Crystal & Symmetry & Case & Theory & Remark & V/N [Å3/atom] & experimental value \\
\hline
EuTe & Fm-3m & - & MACE-MPA-0 (machine-learned potential) & - & 34.7 & volume 35.68 Å³/atom (diffraction) \\
TaFeGe & P-62m & FM state & r²SCAN+rVV10 & doubtful: it relaxed to a cell whose proportions differ from the given one's by over 8% & 14.1 & - \\
ordered Sn0.5Si1.5GeC & Pm & +1.6% biaxial strain parallel to (010) & PBEsol & - & 16.8 & - \\
ZrSe2 & P-3m1 & - & PBE+D3(BJ) & - & 24.3 & - \\
HfTaN & Pmn21 & Pmn21 order with 42% unlike pairs & PBEsol & - & 13.9 & - \\
NbNiSi & F-43m & -2.25% biaxial strain in the (111) plane & PBEsol & - & 14.5 & - \\
Bi2Te2Se & R-3m & -3% biaxial strain parallel to (0001) & PBE+D3(BJ) & - & 30.8 & - \\
ordered Ge0.2Si0.8 & R-3m & uniaxially strained by -0.75% along [1-100] & optB88-vdW & - & 20.9 & - \\
NbC & P63/mmc & - & PET-MAD-S 1.6 (machine-learned potential) & - & 11.4 & NbC (Fm-3m): volume 11.16 Å³/atom (diffraction) \\
ordered Pd2Ge0.5Si0.5 & C2/m & at p = 6 GPa & PBEsol & - & 15.1 & - \\
ordered NiAs0.5Sb0.5 & P-6m2 & uniaxially strained by +1.5% along [11-20] & PBEsol & - & 15.5 & - \\
MnCu2Al Heusler alloy & Fm-3m & - & PBEsol & - & 12.5 & volume 13.17 Å³/atom (diffraction) \\